Formula, Symmetry, System, Functional, Remark, Result, lab value
Y2Ni2BiSb, R3m, "(11-20) surface, 4.5 Å film", r2SCAN, -, theoretical smallest direct gap 0.436 eV, -
CoNiF4 (cobalt nickel fluoride), Cmmm, -, PBE, -, net moment 0.8 μB/atom, -
t-HfO2, -, -, HSEsol, -, theoretical smallest direct gap 6.193 eV, "HfO2 (monoclinic, P21/c): smallest direct gap = 5.61 eV (powder, 300 K, diffuse reflectance)"
CdHgSTe(11-20), P3m1, 4.5 Å thick, PBE, -, surface energy 0.1 J/m2, -
HfWO5 (hafnium tungsten oxide), Pm, "N on the O site (site 4 of 5), N doping level: 5%", r2SCAN, -, lattice constant a 3.918 Å; lattice constant b 3.797 Å; lattice constant c 6.541 Å; mean distance from the doped site to its 3 nearest neighbours 2.071 Å; change in volume per atom 1.353 %, -
Li6VPO8, Pm, -, PET-OMat-S (machine-learned potential), -, volume 10 Å³/atom, -
ordered CdS0.5Se0.5, P-4m2, -, r2SCAN, -, lattice constant a 4.247 Å; lattice constant c 6.000 Å, -
SrCaRu2O6 (strontium calcium ruthenium oxide), I-42m, -, PBEsol, doubtful: the cell and its end members may not have kept one structure, energy of mixing from SrRuO3 and CaRuO3 in the I4/mcm structure 3.573 meV/atom, -
moganite (SiO2), C2/c, "(001)-oriented surface, 10.3 Å thick", r2SCAN, -, theoretical smallest direct gap 2.590 eV, "bulk SiO2 (P42/mnm): optical gap = 8.75 eV (single crystal, 290 K, optical absorption threshold)"
tetragonal YBa2Cu3O6, P4/mmm, -, PBE, -, density of states within about 0.4 eV of the Fermi level 0.247 states/eV per atom, -
Sn2SiGe3, P3m1, "neutral Sn monovacancy (site 2 of 4), 36-atom supercell, elemental reference states", PET-OMat-S (machine-learned potential), -, defect formation energy 1.5 eV, -
3C-GaP(110), -, 3.8 Å thick, MS2, doubtful: it includes the strain energy of another functional's geometry, surface energy 0.7 J/m2, "surface energy = 1.5 J/m² (single crystal, (110) face, indentation bend fracture)"
In4SbAs2P, P-42m, -, LDA, doubtful, shear modulus (Hill average) 23.65 GPa; Young's modulus (Hill average) 62.43 GPa; Poisson's ratio (Hill average) 0.320; Vickers hardness (empirical estimate) 3.571 GPa; longitudinal speed of sound in a polycrystal 4.005 km/s; transverse speed of sound in a polycrystal 2.061 km/s, -
ordered AlAs0.75Sb0.25, Pmm2, -, r2SCAN, -, theoretical band gap 1.2 eV, -
TaNbW2SSe7, Pm, -, r²SCAN+D3(BJ), -, volume 21 Å³/atom, -
AlGa5As6 (aluminum gallium arsenide), Cm, -, PET-OMat-S (machine-learned potential), -, volume 24 Å³/atom, -
LaSO(110), Cmce, 10.9 Å thick, PBE, -, surface energy 0.8 J/m2, -
ordered ZnS0.5Se0.5(11-20), R3m, 7.8 Å thick, PBEsol, -, ionization energy 5.9 eV, -
ordered Ta0.5Nb0.5N, P-6, "O on the N site, 1-in-18 replacement", r2SCAN, doubtful: it includes the strain energy of another functional's geometry, substitution energy -0.9 eV, -
HfSnSe3S, P1, -, PBEsol, -, volume 22 Å³/atom, -
ordered Ga0.5Al0.5Sb, Pmc21, -, PBEsol, -, energy of formation -0.1 eV/atom, -
beta-Si3N4, P63/m, "Al substituting for Si, 1 in 12", r2SCAN, "doubtful: the moment doesn't fit the electron count, so bands are partly filled on this k-mesh", net spin moment of the cell 0.777 μB; largest spin moment on one atom 0.173 μB, -
ilmenite-type ZnSnO3, -, "neutral O interstitial, 40-atom supercell, elemental reference states", LDA, doubtful: it includes the strain energy of another functional's geometry, defect formation energy 1.1 eV, -
GaBO2S, Ima2, -, HSE06@PBE, -, theoretical band gap 2.7 eV, -
SnSiGe2, P3m1, "(11-20) surface, 6.2 Å film, hydrogen-capped", rev-vdW-DF2, -, theoretical smallest direct gap 2.131 eV, -
YAuZn4, P6/mmm, "(11-20) surface, 4.4 Å film", PBEsol, doubtful, density of states within about 0.2 eV of the Fermi level 0.602 states/eV per atom, -
GaAlO3 (gallium aluminum oxide), Pmn21, "(100)-oriented surface, 7.7 Å thick", HSEsol, "doubtful: the cells may differ in a second way, such as a distortion that only some of them made, so their differences needn't come from the stated change", electron affinity 3.7 eV, -
SrAl4, I4/mmm, "neutral Sr vacancy, 25-atom cell", r2SCAN, -, mean outward shift of the defect site's first shell of neighbours -0.020 Å; largest shift of a host atom 0.057 Å, -
ordered AlP0.4As0.6, Imm2, -, HSE06@PBE, -, theoretical band gap 2.1 eV, -
ZrTi3Cr2N6 (zirconium titanium chromium nitride), P2/m, "C on the N site (next to 4 Cr and 2 Ti), C doping level: 16.7%", PBEsol, -, lattice constant a 5.225 Å; lattice constant b 3.015 Å; lattice constant c 7.259 Å; mean distance from the doped site to its 6 nearest neighbours 2.102 Å; change in volume per atom 0.757 %, -
TaC (tantalum carbide), I4/mmm, "neutral C monovacancy, biaxially strained by -1.6% in the (001) plane, supercell of 32 atoms, carbon-rich", PBE, -, defect formation energy 0.5 eV, -
MoTe2 (molybdenum telluride), P21/m, "atomically thin sheet, 1L", PBE+D3(BJ), -, mean distance to the nearest neighbour 2.724 Å; height between the outermost atoms 4.128 Å; lattice constant a 3.359 Å; lattice constant b 6.347 Å, -